trigonal BaInBi(11-20) (P3m1) by r²SCAN (remark: on (11−20), with the saddle 0.02 eV below the gas) -> activation barrier Ea for dissociative adsorption of H2O(g) calculated with the r2SCAN functional 0.00 eV
orthorhombic TmAcO3 (Pnma), neutral O monovacancy, O-rich by r²SCAN -> defect formation enthalpy ΔHf 7.05 eV
tetragonal Pd12InBi3(001) (P4/mmm) by r²SCAN -> surface energy per unit area 1.11 J/m²
monoclinic TmCuW2O8 (P2/c) by r²SCAN -> mass per unit volume 8.44 g/cm^3, energy above the lowest-energy combination of other phases 5 meV/atom
Gd2W4O15 (P21/c), (010) surface by r²SCAN+U -> adsorption energy E_ads of H2O on a surface metal or metalloid cation -1.40 eV, adsorption energy E_ads of CO on a surface metal or metalloid cation -0.51 eV, CO adsorption energy minus H2O adsorption energy on a metal/metalloid cation 0.89 eV
orthorhombic PbZrO3 (Amm2) by r²SCAN -> surface V_O formation energy 4.11 eV
trigonal SrPbLa8Si6O26 (P3) by r²SCAN -> elongation of the equilibrium crystal habit 1
monoclinic Cu2ZnSiTeSe3(221) (Cm) by r²SCAN+rVV10 -> surface energy per unit area 0.56 J/m²
tetragonal VNi5Cu2(116) (I4/mmm), ISPIN = 1 by RPBE -> surface energy per unit area 1.78 J/m²
rhombohedral AgIrS2 (R-3m) by HSE -> computed band-gap energy 1.84 eV
rhombohedral Bi8Se9(0001) (R-3m) by r²SCAN+D4 -> surface energy per unit area 0.13 J/m²
orthorhombic Ir2Si(012) (Pnma) by DFT-LDA -> work function Φ 5.32 eV
Fe5Sn (Cmmm), (311) surface by r²SCAN -> surface energy per unit area 1.81 J/m²
orthorhombic PtGe2(101) (Pnnm) by GGA-PBEsol -> work function Φ 4.71 eV
CsNi2Se2 (I4/mmm) by r²SCAN+rVV10 -> computed band-gap energy 0.00 eV; vs lab value: band gap 0 eV (metallic, no gap)
SrPtSn (Pnma), (201) surface by r²SCAN -> surface energy per unit area 0.87 J/m²
monoclinic BiInS (C2/m) by r²SCAN+rVV10 -> mass per unit volume 6.57 g/cm^3, energy above the lowest-energy combination of other phases 49 meV/atom, atomisation energy per atom 3.17 eV per atom
tetragonal Zr3Al2(101) (P42/mnm), slab: large by RPBE -> RPBE-calculated adsorption energy E_ads for OH -2.159 eV
rhombohedral CdAl4As4S (R3m), neutral S monovacancy, S-rich by r²SCAN+rVV10 -> defect formation enthalpy ΔHf 3.18 eV
cubic Sc3Ga5O12 (Ia-3d), Ni interstitial by r²SCAN, against HSE06's band edges -> donor ionisation energy (EC − ED) 0.79 eV, ionisation energy of the defect's deepest level with respect to the closer band edge 2.68 eV
MnCo3Si4 (R3), (11-20) surface by r²SCAN -> surface energy per unit area 2.06 J/m²
B-type Lu2O3, Al interstitial by the study of a defect (r²SCAN, against HSE06's band edges) -> defect formation energy at mid-gap under the most favorable growth conditions 0.64 eV, midgap interstitial formation energy E_form relative to the elemental phase 0.45 eV
cubic Mg2GeO4 (Fd-3m) by r²SCAN for the defects, against the other code's G0W0 band edges -> Fermi-level limit for hole doping measured upward from the one-shot GW valence band top 2.32 eV, n-type dopability limit EC − EF (EC from one-shot GW) 0.57 eV
HfNb5C6 (C2/m) by r²SCAN -> magnetic moment 0.00 μB/atom